DFT results

At the PET-MAD-S 1.6 (machine-learned potential) level, TaNbCN [Cm] shows a V/N of 11.2 Å³/atom.
At the PBE level, a neutral N interstitial in IrCu2 [P-3m1] (under -1.5% of biaxial strain in the (0001) plane ({111} on the underlying cubic axes), 27-atom cell) shows a N(E) within ~0.4 eV of E_F of 0.618 states/eV per atom.
At the PBEsol level, Al3GaPBi2Sb [Cm] (remark: doubtful: the gap is so narrow that the bands may be inverted) shows an effective mass of electrons of 0.03 mₑ.
At the MACE-MPA-0 (machine-learned potential) level, the (100) facet of MgSiO3 (magnesium metasilicate) [C2/m] (6.3 Å film) shows a surface energy of 0.19 J/m².
According to HSE06@PBE, the (010) facet of scotlandite (lead sulfite) (5.3 Å film) has an E_vac − E_CBM of 2.56 eV.
At the MACE-MPA-0 (machine-learned potential) level, delafossite PrCuO2 shows a V/N of 17.9 Å³/atom. When it is measured, the volume is 17.34 Å³/atom (diffraction).
At the PBEsol level, neutral v_Sn in Ba2ZrSnO6 [Fm-3m] (40-atom cell, from the pure elements) shows a formation enthalpy of 11.41 eV.
At the PBEsol level, ZrHfN2 [P4/mmm] shows a V/N of 11.6 Å³/atom.
At the PBE level, IrCoNiAl3 [P4mm] shows a N(E) within ~0.4 eV of E_F of 0.384 states/eV per atom, a spin polarization near E_F of 11.95 % and a maximum site-projected spin moment of 0.516 μ_B.
At the PET-MAD-S 1.6 (machine-learned potential) level, the (11-20) surface of Hg4ZnS5 [R3m] (6.2 Å film) shows a surface energy of 0.30 J/m².
At the r²SCAN+D3(BJ) level, a neutral S-on-W antisite in WMoSSe3 [P3m1] (24-atom cell) shows a mean radial shift ⟨Δr⟩ of the defect's first neighbours (negative if inward) of 0.039 Å and a largest displacement of a host atom of 0.185 Å.
According to PET-OMat-S (machine-learned potential), neutral v_Si (next to 2 C) in Si5C4Ge [Cm] (30-atom cell, from the pure elements) has a formation enthalpy of 0.96 eV.
According to PBEsol, the (100) facet of Au2Cu2InSn [I4mm] (8.0 Å film) has an E_vac − E_F of 4.61 eV.
According to PBEsol+D3, the (100) facet of orthorhombic magnesium silicon nitride [Pna2_1] (13.2 Å film) (remark: doubtful: it includes the strain energy of another functional's geometry) has a surface energy of 2.46 J/m².
At the r2SCAN level, the (10-10) surface of CoAg [R-3m] (6.3 Å film) shows an E_vac − E_F of 4.46 eV.
According to PBE, a neutral Os vacancy in Ta2VOs [Fm-3m] (32-atom cell) has a N(E) within ~0.4 eV of E_F of 0.867 states/eV per atom.
At the vdW-DF-cx level, a two-dimensional structure of La2TeI2 [R-3m] (1 layer) shows an E_vac − E_F of 3.85 eV.
According to PBEsol, Ga2Al3AsSb4 [R3m] has a computed band-gap energy of 0.24 eV.
According to r2SCAN, YAlPAs [Pmm2] has an a-axis lattice constant of 4.109 Å, a lattice parameter b of 4.184 Å and a c lattice constant of 6.220 Å.
According to LDA, Ge4SeS3 [Pm] has a harmonic mean of the directional hole effective masses of 0.461 mₑ.
According to r²SCAN+D3(BJ), the (100) facet of Zr2SiGe [Pmn2_1] (5.7 Å film) has a surface energy of 1.98 J/m².
According to TPSS, the (010) facet of TiSiN2O [Cc] (11.6 Å film) has an E_vac − E_CBM of 3.22 eV.
At the PBEsol level, a neutral Co-on-Ni antisite in TiCoNiSi6 [P3m1] (36-atom cell, from the pure elements) shows a formation enthalpy of -0.36 eV.
At the r²SCAN+D3(BJ) level, a two-dimensional structure of 1T-SnSSe (2 layers) (remark: doubtful) shows an E_vac − E_CBM of 5.53 eV.